TiWInC (P6_3mc) was studied in GGA-PBEsol (remark: without LO-TO splitting), where its highest phonon wavenumber at q = 0 (without LO–TO splitting) equals 695 cm-1.

W2O3 (P6_3/mmc) was studied in r2SCAN+D3(BJ) (remark: without LO-TO splitting), where its highest phonon wavenumber at q = 0 (without LO–TO splitting) equals 694 cm-1.

ordered Cd0.75Hg0.25S0.5Se0.5 (R3m) (+3% isotropic strain within the (10-10) plane) was studied in Stillinger-Weber (force field) (remark: without LO-TO splitting), where its highest phonon wavenumber at q = 0 (without LO–TO splitting) equals 349 cm-1.

Within HSE12s, Ti2CuAl9 (P-3m1) (remark: without LO-TO splitting) is found to have a highest phonon wavenumber at q = 0 (without LO–TO splitting) of 383 cm-1.

MgGa2O4 (Cmcm) was studied in MACE-MPA-0 (machine-learned potential) (remark: without LO-TO splitting), where its highest phonon wavenumber at q = 0 (without LO–TO splitting) equals 663 cm-1. Experimentally, MgGa2O4 (alloy, Fd-3m) has a highest zone-centre phonon of 744 cm⁻¹ (Raman).

Within GGA-PBEsol, Pb2AlTaO6 (R-3) (remark: without LO-TO splitting) is found to have a highest phonon wavenumber at q = 0 (without LO–TO splitting) of 822 cm-1.

Ga2PN (P4/mmm) (+2.4% (001) biaxial strain, out-of-plane dimension fixed) was studied in r²SCAN (remark: without LO-TO splitting), where its highest phonon wavenumber at q = 0 (without LO–TO splitting) equals 397 cm-1.

Ni3Ga (Pm-3m) was studied in PET-OMat-S (machine-learned potential) (remark: without LO-TO splitting), where its highest phonon wavenumber at q = 0 (without LO–TO splitting) equals 276 cm-1.

ordered Ga0.6Al0.4N (I-4m2) was studied in HSE (remark: without LO-TO splitting), where its highest phonon wavenumber at q = 0 (without LO–TO splitting) equals 808 cm-1.

Within r²SCAN, Ag3PS4 (Pmn2_1) (+1% (100) biaxial strain, out-of-plane dimension fixed) (remark: without LO-TO splitting) is found to have a highest phonon wavenumber at q = 0 (without LO–TO splitting) of 525 cm-1.

Within PET-OMat-S (machine-learned potential), Sr3Al2As3P (C2) (remark: without LO-TO splitting) is found to have a highest phonon wavenumber at q = 0 (without LO–TO splitting) of 376 cm-1.

Within r²SCAN, TaMn2 (I4/mmm) (remark: without LO-TO splitting) is found to have a highest phonon wavenumber at q = 0 (without LO–TO splitting) of 316 cm-1.

hexagonal GaTe (P6_3/mmc) was studied in DFT-LDA (remark: without LO-TO splitting), where its highest phonon wavenumber at q = 0 (without LO–TO splitting) equals 294 cm-1. In experiments on GaTe (P63/mmc), the highest zone-centre phonon is 287.1 cm⁻¹ (film, micro-Raman).

Zn4Ag3 (I4/mmm) was studied in GGA-PBEsol (remark: without LO-TO splitting), where its highest phonon wavenumber at q = 0 (without LO–TO splitting) equals 184 cm-1.

Ba3Au2Zn2As4 (P-3m1) was studied in r²SCAN (remark: doubtful: differences from other cells or methods may come from unequal k-meshes, smearings or other settings; without LO-TO splitting), where its highest phonon wavenumber at q = 0 (without LO–TO splitting) equals 200 cm-1.

Within r²SCAN, Ag2AlBS4 (I-4) (+1.5% biaxial strain in the (001) plane) (remark: without LO-TO splitting) is found to have a highest phonon wavenumber at q = 0 (without LO–TO splitting) of 601 cm-1.

Within PET-OMAD-S (machine-learned potential), TiPtSi (Pnma) (remark: without LO-TO splitting) is found to have a highest phonon wavenumber at q = 0 (without LO–TO splitting) of 435 cm-1.

Ba2CrNbSO5 (I4mm) was studied in r²SCAN (remark: not the ground state; without LO-TO splitting), where its highest phonon wavenumber at q = 0 (without LO–TO splitting) equals 688 cm-1.

Li2MgSiSe3S (P1) (on the lattice of Li2MgGeSe3S) was studied in r²SCAN (remark: without LO-TO splitting), where its highest phonon wavenumber at q = 0 (without LO–TO splitting) equals 478 cm-1.

V2IrC (R3m) (-0.5% axial strain in the [11-20] direction) was studied in HSE (remark: without LO-TO splitting), where its highest phonon wavenumber at q = 0 (without LO–TO splitting) equals 762 cm-1.

Sn7C (Pmm2) (-0.75% axial strain in the [001] direction) was studied in HSE (remark: without LO-TO splitting), where its highest phonon wavenumber at q = 0 (without LO–TO splitting) equals 527 cm-1.

VNb (Fd-3m) was studied in MACE-MPA-0 (machine-learned potential) (remark: without LO-TO splitting), where its highest phonon wavenumber at q = 0 (without LO–TO splitting) equals 214 cm-1.

monoclinic wolframite ScNbO4 (+1% isotropic strain within the (001) plane) was studied in r²SCAN (remark: without LO-TO splitting), where its highest phonon wavenumber at q = 0 (without LO–TO splitting) equals 810 cm-1.

ordered Cd0.4Hg0.6S0.6Se0.4 (Imm2) (+2.4% isotropic strain within the (001) plane) was studied in Stillinger-Weber (force field) (remark: without LO-TO splitting), where its highest phonon wavenumber at q = 0 (without LO–TO splitting) equals 351 cm-1.